compound  symmetry  system  method  result
BaHf15O31(101) surface  P1, No. 1  -  DFT-r2SCAN  specific surface energy 1.20 J/m^2
BaO4RbSb  Pnma, No. 62  -  DFT-r2SCAN  volumetric mass density 5.00 g/cm3; E_hull (compound itself excluded from the hull) 23 meV atom⁻¹; energy of cohesion 4.49 eV atom⁻¹
GeN2Ti4  Cmcm, No. 63  -  DFT-r2SCAN  incompressibility 201 GPa
CuGaSr(210) surface  P213, No. 198  -  DFT-r2SCAN  specific surface energy 0.91 J/m^2
LiMgZnBeScSe5  P1  ion: Mn2+  a hybrid's calculation of manganese's light (HSE06 ΔSCF on r²SCAN+U's structure, scaled to measurement)  photon energy of Mn(II) emission 1.8 eV
V2W(01-12) surface  P-3m1, No. 164  -  DFT-r2SCAN  E_vac − EF 4.34 eV
Al3Co2O8Sc  P21, No. 4  -  r²SCAN+U  incompressibility 198 GPa
ClNdO3Ti  C2/m, No. 12  -  DFT-HSE06  formation enthalpy -3.21 eV atom⁻¹